Calculated properties

Formula & Symmetry & System & Method & Result & measured \\
\hline
CuGaSi2As4 & I-4 & temperature: 300 & r2SCAN meta-GGA & largest eigenvalue of κ$_{lat}$ (r2SCAN, phonon BTE, T = 300 K) 28.03 W/m·K; average lattice thermal conductivity κ$_{L}$ at 300 K without isotope scattering (Boltzmann transport equation, r2SCAN) 27.80 W/m·K; four-phonon contribution to the total scattering rate of heat-carrying phonons at 300 K (BTE, r2SCAN) 9.9 %; Λ at κ$_{cum}$/κ$_{L}$ = 0.5 (r2SCAN phonon BTE, 300 K) 323.4 nm; r2SCAN-BTE κ$_{l}$ ∥ a at 300 K 28.03 W/m·K; phonon thermal conductivity along b at 300 K from r²SCAN Boltzmann transport calculations 28.03 W/m·K & - \\
SiB$_{4}$O$_{8}$ & Pba2 & - & r2SCAN meta-GGA & modulus of rigidity 148 GPa; Young's modulus of elasticity 355 GPa & - \\
CaNiSi2O6 & C2/c & - & r²SCAN+U & cell volume per atom 10.9 Å3/atom & volume 10.88 Å³/atom (diffraction) \\
TiRuSi & P$\bar{6}$2m & - & DFT (PBEsol) & bulk elastic modulus 216 GPa & - \\
Zn3Se2Cl2 & P-4m2 & - & a calculation of effective masses (r²SCAN on HSE06's structure, without spin-orbit coupling) & energy separation between the CBM and the opposite-spin conduction band edge 0.00 eV; energy separation to the next conduction band at the CBM 1.24 eV; smallest separation ΔE$_{min}$ to the next band for near-edge hole states 0.00 eV; effective hole mass m$_{h}$* along the direction of smallest mass 0.64 m_e; effective hole mass m$_{h}$* along the direction of largest mass 7.18 m_e; depth of the highest opposite-spin valence state below the valence band maximum 0.00 eV & - \\
InSn$_{4}$ & P6/mmm & (20$\bar{2}$1) facet & r2SCAN meta-GGA & γ$_{surf}$ 0.40 J m-2 & - \\
Ti$_{8}$N$_{7}$ & P$\bar{3}$m1 & - & r2SCAN meta-GGA & magnetic moment per atom 0.00 μ_B/atom & - \\
AlOF & Cmcm & - & r2SCAN meta-GGA & mass density 3.31 g/cm³; decomposition energy (negative if stable) 91 meV per atom; cohesive energy per atom 5.90 eV per atom & - \\
CuGaSiP$_{2}$S & P3$_{1}$ & - & TASK & calculated direct–fundamental bandgap difference (TASK) 0.28 eV & - \\
AgSbO3 & Fd-3m & - & r2SCAN meta-GGA & magnetic moment per atom 0.00 μ_B/atom & - \\
Mg$_{2}$ZnF$_{6}$ & Cmmm & - & r2SCAN meta-GGA & bulk elastic modulus 109 GPa & - \\
Al$_{2}$SiO$_{5}$ & I4$_{1}$/amd & (001) facet & r2SCAN meta-GGA & γ$_{surf}$ 1.52 J m-2 & - \\
CaPtO$_{3}$ & Cmcm & temperature: 300 & Boltzmann equation in PET-MAD, on a structure that the potential relaxed and DFT didn't & average κ$_{L}$ at 300 K (MLIP, BTE) 28.22 W/m·K; Tr(κ$_{L}$)/3 of the isotope-pure crystal at 300 K from the phonon Boltzmann equation with an ML interatomic potential 28.65 W/m·K; average phonon linewidth-to-frequency ratio at 300 K from the Boltzmann transport equation with a machine-learned interatomic potential 0.70 %; relative coherence contribution to the lattice thermal conductivity at 300 K (BTE, machine-learned potential) 1.00 %; proportion of heat-carrying phonon scattering due to 4-phonon interactions at 300 K (Peierls-Boltzmann equation, machine-learning force field) 5.0 %; MFP below which phonons contribute 50% of κ$_{lat}$ at 300 K (ML potential, BTE) 49.2 nm & - \\
Zn$_{4}$SnS$_{6}$ & C222 & - & HSEsol & calculated energy gap 2.70 eV & - \\
AuSbS$_{2}$ & P2$_{1}$/c & - & r2SCAN meta-GGA & modulus of rigidity 10 GPa; Young's modulus of elasticity 26 GPa & - \\
LiZn$_{2}$InTe$_{4}$ & I$\bar{4}$ & - & HSE06 hybrid DFT & calculated energy gap 1.85 eV & - \\